Calculated properties

According to r2SCAN, Nb2TaP3 (#71) has a volume of 16.3 Å³ per atom. According to LDA, body-centered cubic As has a volume of 17.9 Å³ per atom. Measurements on As (R-3m) find a volume of 21.30 Å³/atom (4 K, diffraction). According to PET-OMat-S+D3(BJ) (machine-learned potential), RuNiSi2 (P21) (-3.6% biaxial strain in the (001) plane) has a volume of 11.5 Å³ per atom. At the MACE-MPA-0 (machine-learned potential) level, NiHfSi4 (#13) shows a volume of 15.1 Å³ per atom. At the PBEsol level, MnMgO2 (#156) shows a volume of 12.6 Å³ per atom. According to LDA, TiTa2NbC4 (Cmmm) has a volume of 10.6 Å³ per atom. At the PBEsol level, Zn6SSe5 (#146) shows a volume of 21.8 Å³ per atom. At the rigid-ion Morse (force field) level, ZnSiO3 (#12) (under biaxial strain of -0.8% in the (010) plane) (remark: doubtful: it relaxed to a cell whose proportions differ from the given one's by over 8%) shows a volume of 10.7 Å³ per atom. As measured, unstrained ZnSiO3 (C2/c) has a volume of 11.05 Å³/atom (diffraction). According to PET-OMat-S (machine-learned potential), AlZnMn2 (#123) (under uniaxial strain of +1.6% in the [001] direction) has a volume of 13.4 Å³ per atom. At the r2SCAN level, Zr2PbCaO6 (#121) shows a volume of 13.6 Å³ per atom. At the AM05 level, LuGaO3 (#161) shows a volume of 11.3 Å³ per atom. At the Stillinger-Weber (force field) level, Zn3HgSe2Te2 (#156) shows a volume of 26.5 Å³ per atom. According to PBE, η-InCu2 (at 6 GPa) has a volume of 14.7 Å³ per atom. At the PBE level, Nb2Ta2AsP3 (#5) shows a volume of 16.4 Å³ per atom. According to r2SCAN, wurtzite CdO has a volume of 16.5 Å³ per atom. When CdO (Fm-3m) is measured, the volume is 12.94 Å³/atom (diffraction). At the PBEsol level, ZnHgS2 (#8) (under uniaxial strain of +3% in the [010] direction) shows a volume of 22.4 Å³ per atom. According to PBEsol, Al2CuTi (#44) has a volume of 14.6 Å³ per atom. According to LDA, LiAgPtSn (F-43m) has a volume of 15.8 Å³ per atom. At the PBE level, Al2ScN3 (#8) (under uniaxial strain of +2.4% in the [100] direction) shows a volume of 12.0 Å³ per atom. At the PET-OMat-S (machine-learned potential) level, NaBe2BO3F2 (R32) (at 5 GPa) shows a volume of 9.1 Å³ per atom. In experiments on NaBe2BO3F2 (C2) at ambient pressure, the volume is 10.66 Å³/atom (diffraction). At the PBE level, PdTeSe (#12) (under uniaxial strain of +0.75% in the [010] direction) shows a volume of 22.8 Å³ per atom. At the PET-MAD-S 1.6 (machine-learned potential) level, PbMg7Se6Te2 (#38) (under uniaxial strain of -2.4% in the [001] direction) shows a volume of 29.4 Å³ per atom. According to PBE, ZnHgSSe (#160) (at 2 GPa) has a volume of 24.2 Å³ per atom. According to PBE+U, MnZnSi2O6 (C2/c) has a volume of 12.1 Å³ per atom. At the PBE+U level, GaNiTlF6 (#163) shows a volume of 13.7 Å³ per atom. At the SevenNet-0 (machine-learned potential) level, Cd3HgTe4 (Pm) (+3% uniaxial strain along [010]) shows a volume of 36.8 Å³ per atom. According to PET-OMat-S (machine-learned potential), AsGa2AlN4 (#115) (at 6 GPa) has a volume of 12.0 Å³ per atom. According to AM05, RhRu5 (#164) (under biaxial strain of +1.2% in the (0001) plane) has a volume of 13.6 Å³ per atom. According to SevenNet-0 (machine-learned potential), TiBi2MgO6 (#148) (under biaxial strain of +1% in the (0001) plane) has a volume of 13.0 Å³ per atom. According to PET-OMat-S (machine-learned potential), zinc-blende BP has a volume of 11.7 Å³ per atom. When BP (F-43m) is measured, the volume is 11.68 Å³/atom (diffraction). At the PET-MAD-S 1.6 (machine-learned potential) level, GeSi2 (#164) (under biaxial strain of -2.4% in the (0001) plane) shows a volume of 20.2 Å³ per atom. At the MACE-MPA-0+D3(BJ) (machine-learned potential) level, B1 LiBr shows a volume of 19.7 Å³ per atom. When LiBr (Fm-3m) is measured, the volume is 20.81 Å³/atom (diffraction).